Calculated properties

Compound; Symmetry; System; Theory; Remark; Highest optical phonon frequency at Γ [cm⁻¹]; lab value
Pt2Ni2GeSi3; Pm; -; PET-OMat-S (machine-learned potential); without LO-TO splitting; 394; -
AgAuMg₆; P4/mmm; -; PET-OMat-S (machine-learned potential); without LO-TO splitting; 296; -
L12 NiAu₃; Pm3̄m; -; PET-OMat-S (machine-learned potential); without LO-TO splitting; 160; -
CaTi2Pb2; P4/nmm; -; MACE-MPA-0 (machine-learned potential); "doubtful: it relaxed to a cell whose proportions differ from the given one's by over 8%; without LO-TO splitting"; 193; -
TiSiO₄ (titanium orthosilicate); P4̄2₁m; at the lattice parameters of GeSiO₄; GGA-PBE; without LO-TO splitting; 890; -
GaYN₂; P4/mmm; -; r2SCAN meta-GGA; without LO-TO splitting; 568; -
AuBe; Pm3̄m; -; PET-OMat-S (machine-learned potential); without LO-TO splitting; 258; -
fluorite-type nickel disilicide; -; -; GGA-PBEsol; without LO-TO splitting; 330; -
NiAs-type TiAs; P63/mmc; +0.8% biaxial strain in the (0001) plane; PET-MAD-S 1.6 (machine-learned potential); without LO-TO splitting; 257; -
PbFI; -; sheet; GGA-PBE; without LO-TO splitting; 317; -
CoMn; P6̄m2; -; MEAM (force field); without LO-TO splitting; 257; -
GaYO₃; R3c; -; GGA-PBE; without LO-TO splitting; 629; -
beta-sodium disulfide; -; P = 2 GPa; GGA-PBE; without LO-TO splitting; 440; NaS (P63/mmc) at ambient pressure: highest zone-centre phonon 450 cm⁻¹ (powder, Raman)
berndtite (tin(IV) sulfide); P3̄m1; uniaxial strain ∥ [112̄0]: -2%; PBE+D3(BJ); without LO-TO splitting; 338; unstrained SnS2 (P-3m1): highest zone-centre phonon 339 cm⁻¹ (single crystal, room-temperature far-infrared reflectivity)
YRbOTe; Pmm2; ε_biax = -2.25% in the (001) plane; GGA-PBE; without LO-TO splitting; 386; -
Al₂NiCo; P4/mmm; P = 12 GPa; DFT-LDA; without LO-TO splitting; 434; -
Al₆P₅N; P31m; -; PET-OMAD-S (machine-learned potential); without LO-TO splitting; 593; -
tetragonal PTO; -; -3.6% biaxial strain in (001), no Poisson relaxation; GGA-PBEsol; without LO-TO splitting; 658; unstrained PbTiO3 (tetragonal, P4mm): highest zone-centre phonon 794 cm⁻¹ (single crystal, A1(LO3) mode, Raman)
SnMg₂GeO₆; R3; -; rigid-ion Morse (force field); without LO-TO splitting; 847; -
AuCuSnBi; P3m1; -; GGA-PBE; without LO-TO splitting; 179; -
Ga2TeSe; R3m; +2.25% uniaxial strain along [1-100], other dimensions held; PBE+D3(BJ); without LO-TO splitting; 281; -
AlGa₃As₄; Pmm2; -; PET-OMAD-S (machine-learned potential); without LO-TO splitting; 354; -
LiAlS₂ (lithium aluminum disulfide); P3m1; +3% biaxial strain in (0001), no Poisson relaxation; PET-OMat-S (machine-learned potential); without LO-TO splitting; 533; -
cubic aluminium phosphide; -; -; GFN1-xTB (tight binding); without LO-TO splitting; 369; zone-centre TO phonon 439.4 cm⁻¹ (zincblende, single crystal)
SnHgNi₂; P6̄m2; -; PET-OMat-S (machine-learned potential); without LO-TO splitting; 250; -
AlBNAs; P6̄m2; -; PBE+D3; without LO-TO splitting; 941; -
CuCo; P6̄m2; -; MACE-MPA-0 (machine-learned potential); without LO-TO splitting; 245; -
Hf₄Ge₃Sn; R3m; -; PET-MAD-S 1.6 (machine-learned potential); "doubtful: it relaxed to a cell whose proportions differ from the given one's by over 8%; without LO-TO splitting"; 250; -
YCaBaAsO₆; F4̄3m; -; GGA-PBE; without LO-TO splitting; 752; -
Ga₂AsSb; P3m1; -; PET-MAD-S 1.6 (machine-learned potential); without LO-TO splitting; 252; -
BaCaSn2O6; P4/mmm; -; MACE-MPA-0 (machine-learned potential); without LO-TO splitting; 746; -
1T-hafnium diselenide; P3̄m1; ε_biax = -0.5% in the (0001) plane; r²SCAN+rVV10; without LO-TO splitting; 224; -